Calculated properties

Task: estimate the DFT (r2SCAN) result for LaMnO<sub>6</sub>Sb (P312).
Answer: V/N 13.2 Å^3/atom

Task: estimate the DFT (r2SCAN) result for AsCsO<sub>6</sub>Te (P312).
Answer: V/N 16.8 Å^3/atom

Q: What does DFT (r2SCAN) give for La<sub>3</sub>Mn<sub>4</sub>Sn<sub>4</sub> (Immm)?
A: The V/N is 24.8 Å^3/atom.

Task: estimate the DFT (r2SCAN) result for VMo2O6 (P42/mnm).
Answer: V/N 10.6 Å^3/atom

Q: What does r2SCAN-L give for Ca<sub>2</sub>Cu<sub>3</sub>Ga<sub>6</sub> (P-62m)?
A: The V/N is 18.4 Å^3/atom.

Q: What does r2SCAN+rVV10 give for CuPt-ordered Ga<sub>0.5</sub>Al<sub>0.5</sub>As?
A: The V/N is 22.6 Å^3/atom.

Q: What does r2SCANh give for chalcopyrite AlCuS<sub>2</sub>?
A: The V/N is 18.4 Å^3/atom.
When AlCuS2 (I-42d) is measured, the volume is 18.57 Å³/atom (diffraction).

Q: What does DFT (r2SCAN) give for IrNaO<sub>4</sub>Y (Amm2)?
A: The V/N is 11.6 Å^3/atom.